DFT results

formula, space group, system, experiment, method, result
orthorhombic CuSrO2, -, "Rb-on-Sr substitution, 25% Rb", -, DFT (r2SCAN), a-axis lattice constant 3.756 Å; cell length b 16.26 Å; lattice parameter c 3.872 Å; avg. dopant–NN distance (7 neighbors) 2.719 Å; relative change in mean atomic volume 3.749 %
triclinic Pt4S3Se3Te2, P1, "Ga-on-Pt substitution (next to 5 S and 1 Se), 1 in 8", -, r2SCAN+D3(BJ), a-axis lattice constant 3.743 Å; cell length b 6.468 Å; lattice parameter c 10.93 Å; avg. dopant–NN distance (6 neighbors) 2.533 Å; relative change in mean atomic volume -0.654 %
tetragonal ScYSe2, P4/mmm, -, -, DFT (r2SCAN), a-axis lattice constant 3.983 Å; lattice parameter c 5.631 Å
L12-ordered CuAu3, -, -, a = 4.088 Å (diffraction), DFT (r2SCAN), a-axis lattice constant 4.011 Å